Calculated properties

Crystal & Space group & Case & Theory & Volume [Å3/atom] & measured \\
\hline
AlGaS2Te & #44 & - & PET-MAD-S 1.6 (machine-learned potential) & 25.8 & - \\
cesium potassium gold arsenide (Cs3K2AuAs2) & #166 & - & HSE06 & 37.1 & - \\
chalcopyrite AgInTe2 & - & at 2 GPa & PBEsol & 31.7 & AgInTe2 (I-42d) at ambient pressure: volume 33.02 Å³/atom (diffraction) \\
Ti2V2Cu3 intermetallic & #156 & - & PET-MAD-S 1.6 (machine-learned potential) & 13.4 & - \\